Calculated properties

Within DFT (r2SCAN), Ba<sub>4</sub>SeS<sub>2</sub>Te [Pmmm] (+0.5% strain applied along the [001] axis) is found to have a calculated lowest direct band-gap energy E<sub>dir</sub> of 2.223 eV.
InSbSe<sub>3</sub> [Cmc2<sub>1</sub>] (-1.5% strain applied along the [100] axis) was studied in mTASK, where its calculated lowest direct band-gap energy E<sub>dir</sub> equals 1.502 eV. When unstrained InSbSe3 (Pnma) is measured, the band gap is 0.92 eV (optical measurement).
SC16 GaAs [Pa-3] was studied in r²SCAN50, where its calculated lowest direct band-gap energy E<sub>dir</sub> equals 2.052 eV. Measurements on GaAs (F-43m) find a band gap of 1.43 eV (bulk).
AlSb was studied in hybrid DFT (HSE06), where its calculated lowest direct band-gap energy E<sub>dir</sub> equals 2.188 eV. As measured, it has a smallest direct gap of 2.21 eV (298 K).
Within TASK, CdInGaSe<sub>2</sub>Te<sub>2</sub> [C2] (uniaxial ε_[001] = +2.4%, ε<sub>⊥</sub> = 0) is found to have a calculated lowest direct band-gap energy E<sub>dir</sub> of 2.025 eV.
PtS<sub>2</sub> [P6<sub>3</sub>mc] was studied in DFT (LDA), where its calculated lowest direct band-gap energy E<sub>dir</sub> equals 0.883 eV.
Ca3S2Se [P-3m1] (-3.6% biaxial strain in the (10-10) plane) was studied in hybrid DFT (HSE06), where its calculated lowest direct band-gap energy E<sub>dir</sub> equals 3.683 eV.
InGaCdO<sub>4</sub> [R3m] (in the InGaZnO<sub>4</sub> lattice) was studied in PBEsol+D3(BJ), where its calculated lowest direct band-gap energy E<sub>dir</sub> equals 1.033 eV.
Within r²SCAN+D3(BJ), BaIn<sub>2</sub>O<sub>4</sub> [Fd-3m] (P = 6 GPa) is found to have a calculated lowest direct band-gap energy E<sub>dir</sub> of 2.645 eV. Measurements on BaIn2O4 (monoclinic, P21/c) at ambient pressure find a band gap of 2.8 eV (powder, diffuse reflectance).
Within hybrid DFT (HSE06), ordered Cs<sub>0.75</sub>Rb<sub>1.25</sub>Te [Pm] is found to have a calculated lowest direct band-gap energy E<sub>dir</sub> of 2.438 eV.
YNbO<sub>4</sub> [P2/c] was studied in DD-r²SCANH, where its calculated lowest direct band-gap energy E<sub>dir</sub> equals 6.148 eV. As measured, YNbO4 (monoclinic fergusonite, C2/c) has a band gap of 4.56 eV (powder, 300 K, diffuse reflectance).
Within r²SCAN+D3(BJ)-ATM, Ag<sub>3</sub>PS<sub>4</sub> [Pmn2<sub>1</sub>] is found to have a calculated lowest direct band-gap energy E<sub>dir</sub> of 1.632 eV. As measured, Ag3PS4 (Pmn21) has an optical gap of 2.43 eV (at room temperature, by diffuse reflectance).
CsRb<sub>3</sub>TeHI [Imm2] (shear strain of +4.5% between the [100] and [010] directions) was studied in hybrid DFT (HSE06), where its calculated lowest direct band-gap energy E<sub>dir</sub> equals 2.844 eV.
Within B3PW91, K2NiF4-type Ca<sub>2</sub>SiO<sub>4</sub> [I4/mmm] (uniaxial ε_[110] = +2.4%, ε<sub>⊥</sub> = 0) is found to have a calculated lowest direct band-gap energy E<sub>dir</sub> of 7.183 eV.
RbAgTe [P-6m2] was studied in hybrid DFT (HSE06), where its calculated lowest direct band-gap energy E<sub>dir</sub> equals 1.346 eV.
Within PBE0, Be<sub>2</sub>CdSSe<sub>2</sub> [Cmc2<sub>1</sub>] (in the Be<sub>2</sub>ZnSSe<sub>2</sub> lattice) is found to have a calculated lowest direct band-gap energy E<sub>dir</sub> of 4.546 eV.
Within evGW@r²SCAN, Ga5NAs4 [I-4m2] is found to have a calculated lowest direct band-gap energy E<sub>dir</sub> of 0.889 eV.
ordered BaS<sub>0.25</sub>Se<sub>0.75</sub> [Cmmm] (-1.2% isotropic strain within the (100) plane) was studied in B1WC, where its calculated lowest direct band-gap energy E<sub>dir</sub> equals 2.861 eV.
Li4BrCl3 [Amm2] was studied in DFT (r2SCAN), where its calculated lowest direct band-gap energy E<sub>dir</sub> equals 5.940 eV.
Mg<sub>3</sub>Cd<sub>2</sub>HgTe<sub>6</sub> [P3m1] was studied in hybrid DFT (HSE06), where its calculated lowest direct band-gap energy E<sub>dir</sub> equals 1.408 eV.
Within LAK, ordered Ge<sub>0.5</sub>Si<sub>0.5</sub>O<sub>2</sub> [I4<sub>1</sub>md] (+2% strain applied along the [110] axis) is found to have a calculated lowest direct band-gap energy E<sub>dir</sub> of 4.350 eV.
ordered In<sub>0.5</sub>Al<sub>0.5</sub>P [I-42d] (+3% isotropic strain within the (001) plane) was studied in DFT (PBEsol), where its calculated lowest direct band-gap energy E<sub>dir</sub> equals 1.238 eV. As measured, In0.5Al0.5P (zincblende random alloy, F-43m) has a smallest direct gap of 2.6 eV (film, low-temperature optical absorption).
CsAlTe<sub>2</sub> [I4/mcm] was studied in hybrid DFT (HSE06), where its calculated lowest direct band-gap energy E<sub>dir</sub> equals 2.961 eV.
AgSc<sub>2</sub>AsSe<sub>2</sub> [I-4m2] (+3% strain applied along the [100] axis) was studied in DD-r²SCANH, where its calculated lowest direct band-gap energy E<sub>dir</sub> equals 2.616 eV.
Within hybrid DFT (HSE06), Al<sub>2</sub>SiTe [I-42d] is found to have a calculated lowest direct band-gap energy E<sub>dir</sub> of 1.617 eV.
Within hybrid DFT (HSE06), BaYAgSe<sub>3</sub> [Cmcm] is found to have a calculated lowest direct band-gap energy E<sub>dir</sub> of 2.392 eV.
Sr3SnO4 [Amm2] was studied in GW (G0W0@PBE), where its calculated lowest direct band-gap energy E<sub>dir</sub> equals 3.168 eV.
Zn<sub>4</sub>SeSPo<sub>2</sub> [I-4] (uniaxial ε_[110] = +3%, ε<sub>⊥</sub> = 0) was studied in DFT (PBEsol), where its calculated lowest direct band-gap energy E<sub>dir</sub> equals 0.288 eV.
Cu<sub>2</sub>TeBr<sub>6</sub> [R-3] (uniaxial ε_[1-100] = +2.4%, ε<sub>⊥</sub> = 0) was studied in M05, where its calculated lowest direct band-gap energy E<sub>dir</sub> equals 3.636 eV.
C<sub>2</sub>BiO<sub>3</sub> [C2/m] (-1.6% isotropic strain within the (100) plane) was studied in evGW@r²SCAN, where its calculated lowest direct band-gap energy E<sub>dir</sub> equals 4.927 eV.
LiO [P4<sub>2</sub>/mnm] (P = 10 GPa) was studied in hybrid DFT (HSE06), where its calculated lowest direct band-gap energy E<sub>dir</sub> equals 5.976 eV. As measured, LiO (P63/mmc) at ambient pressure has an optical gap of 3.0 eV (powder, 295 K, UV/Vis diffuse reflectance).
Cd2Ga2O5 [R3m] was studied in DD-r²SCANH, where its calculated lowest direct band-gap energy E<sub>dir</sub> equals 1.913 eV.